Calculated properties

According to PBEsol, GeSnO4 (Cc) has a heat of formation of -1.48 eV per atom. According to r2SCAN, MgZn$_2$O$_3$ (#119) (-1% biaxial strain parallel to (001)) has a strain energy of 0.773 meV per atom and a mean biaxial stress (tension positive) of -1.036 GPa. At the MS1 level, MgScYAl (#216) shows a cell volume per atom of 22.9 Å^3/atom. According to PBEsol, Hf$_4$CuGeC$_2$ (#187) has a cell volume per atom of 15.3 Å^3/atom. At the PET-OMAD-S+D3(BJ) (machine-learned potential) level, K$_3$TeF (#221) shows a cell volume per atom of 26.6 Å^3/atom. In the lab, BaO (Fm-3m) shows a highest zone-centre phonon of 146 cm⁻¹ (infrared TO mode). At the PET-OMAD-S (machine-learned potential) level, BaO (P63/mmc) (started as wurtzite) (remark: without LO-TO splitting) shows a highest optical phonon frequency at Γ of 264 cm-1. At the HSE06 level, Na2YBiTe3Se (Pm) (-1% biaxial strain in the (010) plane) shows a calculated electronic band gap of 2.13 eV. At the HSE06 level, Ga4As2PSb (I-4) (remark: without LO-TO splitting) shows a highest optical phonon frequency at Γ of 341 cm-1. According to PBEsol, KHIBr (#186) has a low-frequency dielectric constant of 6.8. At the r2SCAN level, Sr$_2$Ca$_2$SbBiO (#107) (uniaxial strain ε = +1% along [001]) shows an average transverse strain of -0.177 %. At the HSE06 level, Rb$_2$BeCdAs$_2$ (#115) shows a calculated lowest direct band-gap energy E$_{dir}$ of 1.159 eV. According to r2SCAN, PbSn$_4$SeTe$_4$ (#107) (+3% biaxial strain parallel to (100)) has a c-axis length of 33.02 Å, a density of 6.265 g/cm³, a mean nearest-neighbour distance of 2.968 Å, a shortest Te–neighbor distance in the first coordination shell of 2.981 Å, a distance from tellurium to the furthest atom in its first coordination sphere of 3.829 Å and an out-of-plane strain ε$_⊥$ for the (100) orientation of -1.910 %. According to AM05, BaCa$_4$Cd (#123) (ε$_{biax}$ = +3% in the (001) plane, all other strains zero) has a frequency of the lowest Γ-point optical mode (negative values denote imaginary frequencies) of 43.03 cm-1. At the r2SCAN level, Sr2MgPbTe4 (P2/m) shows an effective mass of electrons of 0.34 m_0. According to HISS, LaMg$_2$Zn$_2$ (#139) (at the lattice parameters of SrMg$_2$Zn$_2$) has a calculated electronic band gap of 0.00 eV. At the SevenNet-l3i5 (machine-learned potential) level, AuAlS$_2$ (#122) (remark: without LO-TO splitting) shows a highest optical phonon frequency at Γ of 405 cm-1. At the r2SCAN level, SrSn4Se5 (Immm) (-3% uniaxial strain along [010], other dimensions held) shows a strain energy of 11.52 meV per atom and a uniaxial stress (tension positive) of -4.646 GPa. At the PET-OMAD-S (machine-learned potential) level, ZrSn$_2$Ga (#139) shows a G$_H$ of 28.98 GPa, a Young's modulus (Voigt–Reuss–Hill average) of 78.29 GPa, an elastic stiffness c11 of 127.5 GPa, an elastic stiffness c12 of 93.40 GPa, an elastic stiffness c13 of 49.90 GPa and an elastic stiffness c33 of 146.5 GPa. At the HISS level, CdZn$_4$SeTe$_4$ (#160) shows an effective mass of electrons of 0.16 m_0. According to r2SCAN, spinel magnesium gallate has a heat of formation of -2.37 eV per atom. According to PBEsol, CdSiGeO$_5$ (#15) has an effective mass of electrons of 0.29 m_0. According to PBEsol, HfNb$_2$Mo$_3$ (#38) (at the lattice parameters of TiNb$_2$Mo$_3$) has an electron-phonon coupling parameter of 0.520 and a 300 K electron mean free path of 6.992 nm. According to SOGGA11, Si$_2$GeSn (#25) has a cell volume per atom of 23.8 Å^3/atom. At the MS2 level, NbReSeTe3 (P3m1) (remark: doubtful: a missing or small moment may come from starting with too little spin, or none) shows a net spin moment of 0.00 μ_B/atom.